Task: estimate the PET-OMat-S (machine-learned potential) result for KScSn2O6 in Pmm2 (+1.5% biaxial strain in the (010) plane).
Answer: volume 14 Å3/atom

Q: What does r2SCAN+D3(BJ) give for GaInGe in P6₃/mmc, No. 194 (remark: doubtful: it relaxed to a cell whose proportions differ from the given one's by over 8%)?
A: The volume is 23 Å3/atom.

Task: estimate the CHGNet 0.3.0 (machine-learned potential) result for PdLu₄Ge₈ in Pmm2, No. 25 (at 10 gigapascals).
Answer: volume 18 Å3/atom

Q: What does PET-OMat-S (machine-learned potential) give for YScSi2O7 in C2 (+1.5% biaxial strain in the (001) plane)?
A: The volume is 13 Å3/atom.

Task: estimate the SCAN result for chromium(II) oxide (CrO) in P4₂/mmc, No. 131 (-0.8% equibiaxial strain in (001)).
Answer: volume 11 Å3/atom

Task: estimate the DFT-LDA result for Ge3SnS2Te2 in P4/mmm (at 1 GPa).
Answer: volume 23 Å3/atom

Q: What does PW91 give for Al₆Cu₂Pt in I4/mmm, No. 139 (at 3 gigapascals)?
A: The volume is 16 Å3/atom.

Q: What does GFN1-xTB (tight binding) give for GeSi2N4 in P21/m?
A: The volume is 12 Å3/atom.

Task: estimate the vdW-DF-C09 result for CuBa₂La₂O₆ in I4/mmm, No. 139.
Answer: volume 17 Å3/atom

Task: estimate the DFT (PBE) result for Ni2In-type NiMnGe (-1% equibiaxial strain in (0001)).
Answer: volume 12 Å3/atom

Q: What does Stillinger-Weber (force field) give for Cd6ZnS7 in I-4m2?
A: The volume is 24 Å3/atom.

Q: What does DFT (PBE) give for Sr6CN2Te in P4/mmm (at 3 GPa)?
A: The volume is 25 Å3/atom.

Task: estimate the MACE-MPA-0 (machine-learned potential) result for CuFeRe₂ in Pmm2, No. 25 (under uniaxial strain of -1.2% in the [001] direction).
Answer: volume 13 Å3/atom

Task: estimate the PET-OMat-S (machine-learned potential) result for Ta2MoN3 in P-6.
Answer: volume 11 Å3/atom

Q: What does PET-OMat-S (machine-learned potential) give for NbTaK₂O₆ in Fm3̄m, No. 225 (-2.4% equibiaxial strain in (001))?
A: The volume is 13 Å3/atom.

Task: estimate the r2SCAN meta-GGA result for wurtzite indium antimonide in P6₃mc, No. 186.
Answer: volume 35 Å3/atom
Measurements on InSb (F-43m) find a volume of 34.12 Å³/atom (diffraction).